Computed values

When cooperite (PtS) is calculated with GFN1-xTB (tight binding) (remark: doubtful: it relaxed to a cell whose proportions differ from the given one's by over 8%), the volume is 19 Å³/atom. In experiments on PtS (P42/mmc), the volume is 18.36 Å³/atom (diffraction).
We ran r2SCAN on TaNb2Ti2N5 [P3m1] and found that its energy of formation is -1.4 eV/atom.
When tetragonal ordered AlP$_{0.25}$As$_{0.5}$Sb$_{0.25}$ [No. 111] is calculated with PET-OMAD-S (machine-learned potential) (remark: without LO-TO splitting), the top optical phonon is 382 cm-1.
We ran PBEsol on monoclinic Li$_{2}$GeO$_{3}$ [No. 9] and found that its mean electron mass is 0.50 m_e.
When 3R-MoSe$_{2}$ [No. 160] (-0.8% strain applied along the [0001] axis) is calculated with r2SCAN+D3(BJ), the mean transverse strain is 0.051 %.
When hexagonal W$_{2}$MoS$_{4}$Se$_{2}$ [No. 187] is calculated with HSE06+D3(BJ), the energy of formation is -0.9 eV/atom.
When geikielite (MgTiO3) [R-3] is calculated with r2SCAN, the bulk modulus is 183 GPa. In the lab, it shows a bulk modulus of 161 GPa (single crystal, high-pressure single-crystal X-ray diffraction).
When Rh2ZnIn [P4/mmm] (+2% biaxial strain in the (110) plane, other dimensions held) is calculated with HISS, the density of states within about 0.2 eV of the Fermi level is 0.252 states/eV per atom, the mean Fermi velocity is 8.187 10⁵ m/s, the energy relative to the unstrained cell is 15.33 meV/atom and the mean in-plane stress, positive in tension is 7.889 GPa.
We ran LDA on monoclinic ordered CuTlSe$_{1.5}$S$_{0.5}$ [No. 5] (at p = 4 GPa) and found that its lowest optical phonon at the zone centre (negative if imaginary) is 41.73 cm⁻¹.
We ran r2SCAN on tetragonal Na$_{2}$CdPbO$_{4}$ [No. 121] and found that its density is 5.399 g/cm³, its mean distance to the nearest neighbour is 2.145 Å, its lattice constant a is 4.984 Å, its lattice constant c is 10.64 Å and its mean distance from Na to its 4 nearest neighbours is 2.280 Å.
We ran r2SCAN on thortveitite-type Lu$_{2}$Si$_{2}$O$_{7}$ ((100) in-plane biaxial strain of +3%) and found that its lattice constant a is 6.627 Å, its lattice constant b is 9.096 Å, its lattice constant c is 4.869 Å, its density is 6.028 g/cm³, its mean distance to the nearest neighbour is 1.744 Å and its shortest distance from Si to its first shell of neighbours is 1.626 Å. In experiments on Lu2Si2O7 (C2/m), a = 6.762, b = 8.835, c = 4.711 Å (293 K, X-ray diffraction, on the paper's own axes). In experiments on unstrained Lu2Si2O7 (thortveitite type, monoclinic, C2/m), the density is 6.23 g/cm³.
When rhombohedral Mg$_{2}$Pb$_{5}$S$_{4}$Se$_{3}$ [No. 160] is calculated with HISS, the calculated smallest direct gap is 1.307 eV and the hole mass (harmonic mean over directions) is 0.207 m_e.
We ran PET-MAD-S 1.6 (machine-learned potential) on trigonal Li$_{2}$SnN$_{2}$ [No. 164] and found that its volume is 10 Å³/atom.
We ran r2SCAN on Ba3MoO6 [C2/m] (+1% biaxial strain in the (010) plane) and found that its lattice constant a is 10.61 Å, its lattice constant b is 6.032 Å, its lattice constant c is 6.378 Å, its density is 5.885 g/cm³, its mean distance to the nearest neighbour is 2.145 Å and its shortest distance from Ba to its first shell of neighbours is 2.586 Å.
We ran HSE06 on Sc2In2O [R-3m] and found that its density of states within about 0.2 eV of the Fermi level is 0.347 states/eV per atom.
We ran r2SCAN on Nowotny–Juza LiZnP (at p = 12 GPa) and found that its lattice constant a is 5.460 Å, its density is 4.214 g/cm³, its mean distance to the nearest neighbour is 2.364 Å, its shortest distance from Li to its first shell of neighbours is 2.364 Å, its longest distance from Li to its first shell of neighbours is 2.364 Å and its change in volume is -12.21 %. In the lab, LiZnP (filled zincblende, F-43m) at ambient pressure shows a = 5.76 Å.
When trigonal La$_{4}$Lu$_{2}$O$_{9}$ [No. 156] is calculated with HSE06 (remark: doubtful), the hole mass (harmonic mean over directions) is 5.630 m_e.
We ran PBEsol on trigonal Zr$_{4}$Pt$_{2}$CN [No. 164] and found that its bulk modulus is 189 GPa.
When orthorhombic ordered Cd$_{0.25}$Zn$_{0.75}$S$_{0.5}$Se$_{0.5}$ [No. 38] is calculated with HSE06, the calculated band gap is 2.2 eV.
We ran PBEsol on MgSc2SeSTe2 [P1] and found that its energy of formation is -1.1 eV/atom.
We ran r2SCAN on tetragonal NiAg$_{2}$SnTe$_{4}$ [No. 121] and found that its density of states within about 0.2 eV of the Fermi level is 0.666 states/eV per atom.
When tetragonal Ru$_{2}$NiAl$_{3}$ [No. 123] is calculated with PBEsol, the energy of formation is -0.7 eV/atom.
We ran PBEsol on monoclinic ordered Zn$_{1.5}$Cd$_{0.5}$OS [No. 5] ((001) in-plane biaxial strain of +3%) and found that its energy relative to the unstrained cell is 9.583 meV/atom and its mean in-plane stress, positive in tension is 3.155 GPa.
When orthorhombic ordered CdSe$_{0.6}$Te$_{0.4}$ [No. 44] ((010) in-plane biaxial strain of -1.6%) is calculated with HSE06, the calculated smallest direct gap is 1.274 eV, the energy relative to the unstrained cell is 3.687 meV/atom and the mean in-plane stress, positive in tension is -1.175 GPa. Experiment gives CdSe0.6Te0.4 (hexagonal, P63mc) a band gap of 1.55 eV (film, optical absorption).